DFT results

A (001) film of MgS (about 10 Å thick) was studied in GGA-PBE, where its electron affinity equals 2.70 eV.
The (001) surface of WTiO4 (P21/c) (5.0 Å film) was studied in r²SCAN, where its electron affinity equals 4.43 eV.
A two-dimensional (2D) nanosheet of beta-MgCl2 (2 monolayers) was studied in PBE0, where its electron affinity equals 1.64 eV.
Within GGA-PBEsol, a two-dimensional (2D) nanosheet of In2TeS is found to have an electron affinity of 4.45 eV.
Within GGA-PBEsol, the (10-10) face of Sr4SSe3 (R-3m) (6.3 Å thick film) is found to have an electron affinity of 3.18 eV.
In experiments on GeSe (Pnma), the electron affinity is 4.27 eV (ionisation energy less the band gap). Within HSE06@PBE, a two-dimensional (2D) nanosheet of orthorhombic GeSe (1L nanosheet) is found to have an electron affinity of 3.14 eV.
Experimentally, SiO2 (amorphous) has an electron affinity of 0.9 eV (298 K). Within PW91, the (001) face of low cristobalite (SiO2) (5.3 Å thick film) is found to have an electron affinity of 4.47 eV.
In the lab, AlAs (F-43m) shows an electron affinity of 3.5 eV (approximate value). The (110) face of zinc-blende AlAs (F-43m) (4.1 Å thick film) was studied in HSE06@PBE, where its electron affinity equals 3.41 eV.
Within PBE0@PBE, the (110) face of cubic BAs (6.8 Å thick film) is found to have an electron affinity of 4.13 eV.
The (001) face of orthorhombic perovskite ZrBaS3 (13.9 Å thick film) was studied in GGA-PBE, where its electron affinity equals 4.66 eV.
As measured, the (110) surface of GaP (F-43m) has an electron affinity of 3.74 eV ((110) face, photoemission ionisation energy less the band gap). Within GGA-PBEsol, the (110) surface of zinc-blende GaP (F-43m) (7.7 Å film) is found to have an electron affinity of 4.24 eV.
A two-dimensional (2D) nanosheet of CuTe2Cl (P21/c) (2 monolayers) was studied in PBE+D3, where its electron affinity equals 4.29 eV.
Within rVV10, a (001) film of ScLuO3 (about 12 Å thick (on the ordered crystal's own axes), with Se for the outermost O) is found to have an electron affinity of 4.55 eV.
Within PBE+D3(BJ), a two-dimensional (2D) nanosheet of Al2TeSe (remark: doubtful) is found to have an electron affinity of 3.39 eV.
A two-dimensional (2D) nanosheet of MoSeTe (R3m) (2 monolayers) was studied in HSE06@PBE (remark: doubtful), where its electron affinity equals 3.10 eV.
Within DFT-LDA, a two-dimensional (2D) nanosheet of zinc gallium sulfide (ZnGa2S4) (R-3m) (1L nanosheet) is found to have an electron affinity of 4.34 eV.
Within DFT-LDA, a two-dimensional (2D) nanosheet of alpha-HgI2 (2 monolayers) is found to have an electron affinity of 4.80 eV.
Within r²SCAN, the (11-20) face of AlBN2 (P3m1) (5.7 Å thick film) is found to have an electron affinity of 2.47 eV.
Within r2SCAN+rVV10, the (110) surface of VNbO4 (I41md) (4.7 Å film) is found to have an electron affinity of 4.79 eV.
Within HSE, a two-dimensional (2D) nanosheet of platinum sulfide (PtS2) is found to have an electron affinity of 4.40 eV.
Within DFT-LDA, the (11-20) face of gallium aluminum antimonide (GaAl3Sb4) (R3m) (6.6 Å thick film) is found to have an electron affinity of 4.82 eV.
The In_Mn defect in a sheet of manganese nickel chloride (MnNiCl4) (In doping level: 25%) was studied in GGA-PBEsol, where its electron affinity equals 5.24 eV.
Within DFT-LDA, the (100) surface of Mg2SnSiN4 (I-4) (4.7 Å film) is found to have an electron affinity of 4.15 eV.
Within HSE, a two-dimensional (2D) nanosheet of CrSBr is found to have an electron affinity of 4.90 eV.